When MgPbO3 (No. 148) (P = 5 GPa) is calculated with HSE06@PBE, the calculated band gap Eg is 2.55 eV.
We ran PET-OMat-S (machine-learned potential) on Co3NiCu3Hg (P-6m2) (remark: without LO-TO splitting) and found that its maximum zone-center phonon frequency (no LO-TO splitting) is 255 cm⁻¹.
When AgCo2Al6 (No. 123) (P = 4 GPa) is calculated with EAM (force field) (remark: doubtful: it relaxed to a cell whose proportions differ from the given one's by over 8%), the volume per atom is 17.3 A^3/atom.
We ran PET-OMat-S (machine-learned potential) on HfVCN (R3m) and found that its elastic tensor component C44 is 145.8 GPa.
We ran optB88-vdW on Sr2TiSnO6 (No. 123) (remark: doubtful) and found that its harmonic average of the effective mass of holes over crystal directions is 1.145 m₀.
Experiment gives YTaO4 (C2/c) a band gap of 5.0 eV (transmittance). When yttrium tantalate (No. 115) is calculated with GW (G0W0 from PBE), the calculated minimum direct band gap is 4.213 eV.
When Cd2WC2 (No. 44) is calculated with MACE-MPA-0 (machine-learned potential) (remark: doubtful: it relaxed to a cell whose proportions differ from the given one's by over 8%), the incompressibility is 50 GPa.
We ran GFN1-xTB (tight binding) on GeSi7C8 (No. 156) and found that its lowest ω_opt(Γ) (< 0 if imaginary) is 83.21 cm⁻¹.
When In4Ga2P3As3 (No. 8) (under biaxial strain of -1.5% in the (001) plane) is calculated with DFT (LDA) (remark: doubtful: the gap is so narrow that the bands may be inverted), the harmonic average of the effective mass of holes over crystal directions is 0.062 m₀.
When Cd2Si2As3Cl3 (No. 8) is calculated with rev-vdW-DF2, the mass density is 4.548 g/cc, the average nearest-neighbour interatomic distance is 2.536 Å, the cell parameter a is 18.87 Å, the cell parameter along the b axis is 3.645 Å, the c lattice constant is 6.574 Å and the lattice angle β of the conventional cell is 98.67 °.
When Al2NAs (No. 156) is calculated with PBE+D3(BJ), the volume per atom is 14.0 A^3/atom.
In the lab, GaS (P63/mmc) shows a volume of 21.57 Å³/atom (diffraction). When beta-gallium(II) sulfide (No. 194) is calculated with PET-OMAD-S+D3(BJ) (machine-learned potential), the volume per atom is 20.2 A^3/atom.